Computed values

## rhombohedral In$_{3}$Te$_{4}$ [R$\bar{3}$m], -0.8% uniaxial deformation along [1$\bar{1}$00]
rVV10 results
volume per atom: 32 Å³/atom

## hexagonal Hf$_{6}$RuTeSe [P$\bar{6}$]
hybrid DFT (HSE06) results
E$_{f}$: -0.6 eV atom⁻¹

## C6H10N2O4 [Ibam], at 8 GPa
HSE06+D3 results
lattice constant a: 8.016 Å
unit cell dimension b: 11.86 Å
c lattice constant: 6.148 Å
mass density: 1.979 g/cm^3
mean NN distance: 1.120 Å
shortest O–X distance (X in the first shell): 1.253 Å
measured: C6H10N2O4 (Ibam): a = 8.251, b = 12.409, c = 7.026 Å (single crystal, 293 K, single-crystal X-ray diffraction, on the paper's own axes)

## tetragonal Ti$_{3}$Ta$_{5}$ [P4/mmm]
DFT (LDA) results
near-Fermi-level density of states (DOS, window half-width ≈ 0.2 eV): 1.929 states/eV per atom

## tetragonal Ba$_{2}$TeSe$_{2}$ [I4/mmm]
SG4 results
volume per atom: 33 Å³/atom

## tetragonal PtPd$_{2}$Cu$_{9}$ [P4/mmm]
DFT (PBEsol) results
volume per atom: 12 Å³/atom

## alpha-NbPt$_{3}$, ε$_{biax}$ = +1% in the (100) plane
TM results
theoretical band gap: 0.0 eV

## trigonal ordered AgCl$_{0.5}$I$_{0.5}$ [P3m1], +1% uniaxial deformation along [11$\bar{2}$0]
DFT (PBEsol) results
volume per atom: 29 Å³/atom

## tetragonal Ta$_{2}$MnIn [P4/mmm], in the unit cell of Hf$_{2}$MnIn
AM05 results
near-Fermi-level density of states (DOS, window half-width ≈ 0.2 eV): 1.422 states/eV per atom
Fermi velocity averaged over the Fermi surface: 2.212 10⁵ m/s

## tetragonal Pb$_{4}$HgTe$_{5}$ [I4/mmm]
PET-MAD-S 1.6 (machine-learned potential) results
volume per atom: 34 Å³/atom

## tetragonal S [I4/mmm]
optB88-vdW results
near-Fermi-level density of states (DOS, window half-width ≈ 0.2 eV): 0.343 states/eV per atom
Fermi velocity averaged over the Fermi surface: 8.385 10⁵ m/s

## In2GaAlN4 [Amm2], +0.5% uniaxial strain along [100]
B3PW91 results
theoretical band gap: 2.2 eV

## orthorhombic ordered Hf$_{0.5}$Zr$_{0.5}$OSe [Pmm2]
DFT (PBEsol) results
longest center-to-vertex distance in the Se coordination polyhedron: 2.770 Å

## V8Ru3Pd [P4/mmm]
DFT (PBEsol) results
mass density: 8.608 g/cm^3
mean NN distance: 2.549 Å
lattice constant a: 2.956 Å
c lattice constant: 18.03 Å
mean bond length between the V site and its 14 nearest neighbours: 2.742 Å

## monoclinic HfSnPt$_{2}$S$_{8}$ [C2/m]
DFT (PBEsol) results
electron effective mass m*: 0.35 m₀

## Sc4Pd4SnPb [P4/m]
DFT (PBEsol) results
volume per atom: 19 Å³/atom

## tetragonal ScSn$_{2}$TaO$_{6}$ [P4/mmm], in the unit cell of ScPb$_{2}$TaO$_{6}$
DFT (r2SCAN) results
theoretical band gap: 1.9 eV

## tetragonal LaIr$_{2}$GaSi [I4mm]
AM05 results
near-Fermi-level density of states (DOS, window half-width ≈ 0.2 eV): 0.429 states/eV per atom

## rhombohedral Ge$_{3}$Bi$_{2}$Se$_{2}$Te$_{4}$ [R3m]
TPSS results
near-Fermi-level density of states (DOS, window half-width ≈ 0.4 eV): 0.198 states/eV per atom

## monoclinic MgSnAs$_{2}$O$_{8}$ [C2/m]
r2SCAN-L results
electron effective mass m*: 0.38 m₀

## tetragonal NaCaIrH$_{6}$ [P4/nmm]
HSEsol results
remark: doubtful: it includes the strain energy of another functional's geometry
ΔE relative to the F$\bar{4}$3m configuration: 6.874 meV atom⁻¹

## orthorhombic MnPd$_{6}$In [Cmmm]
MACE-MPA-0 (machine-learned potential) results
transverse elastic wave velocity in the polycrystal: 2.147 km s⁻¹
Debye temperature (elastic): 285.2 K

## tetragonal YBiS [P4/nmm]
rev-vdW-DF2 results
volume per atom: 26 Å³/atom

## trigonal NbSi$_{5}$CGe$_{5}$ [P3m1]
vdW-DF3-opt1 results
near-Fermi-level density of states (DOS, window half-width ≈ 0.4 eV): 0.396 states/eV per atom

## orthorhombic Na$_{2}$PtS$_{2}$ [Immm]
DFT (r2SCAN) results
remark: doubtful
electron effective mass m*: 0.42 m₀

## MgZn3SeTe3 [R3m]
PET-MAD-S 1.6+D3(BJ) (machine-learned potential) results
compression modulus: 49 GPa

## tetragonal ScNb$_{2}$Al$_{4}$ [I4/mmm]
DFT (PBEsol) results
mass density: 4.583 g/cm^3
mean NN distance: 2.705 Å
lattice constant a: 6.736 Å
c lattice constant: 5.409 Å
mean bond length between the Sc site and its 20 nearest neighbours: 3.346 Å

## rhombohedral Ge$_{2}$S$_{3}$H$_{2}$ [R$\bar{3}$], ε$_{biax}$ = +0.75% in the (0001) plane
rev-vdW-DF2 results
electron effective mass m*: 0.74 m₀

## layered LiNbO$_{2}$, -3% uniaxial deformation along [1$\bar{1}$00]
B3PW91 results
theoretical lowest direct band-gap energy E$_{dir}$: 2.653 eV

## trigonal WCrSi$_{3}$C$_{5}$ [P3m1]
DFT (PBEsol) results
magnetic moment per atom: 0.1 μB/atom

## cubic CaTiO$_{3}$
DFT (PBEsol) results
onset of the high-absorption region (α ≥ 10/μm): 2.692 eV
reflectance R at λ = 589 nm: 22.89 %
refractive index n (λ = 589 nm): 2.834
589 nm extinction coefficient: 0.001
refractive index n (λ = 193 nm): 2.116
193 nm extinction coefficient: 1.149
measured: CaTiO3 (perovskite, orthorhombic, Pnma): refractive index 2.38 (at 589 nm)

## tetragonal NiCd$_{8}$ [I4/mmm]
DFT (PBEsol) results
theoretical band gap: 0.0 eV